Simulation summary

Crystal, Space group, System, Method, Calculated energy band gap [eV], measured
VCd3 intermetallic, I4/mmm, with the lattice vectors of VAl3, r2SCAN, 0.0, -
rock-salt SrS, Fm-3m, -1.2% uniaxial strain along [111], B3LYP, 4.2, unstrained SrS (Fm-3m): band gap = 4.1 eV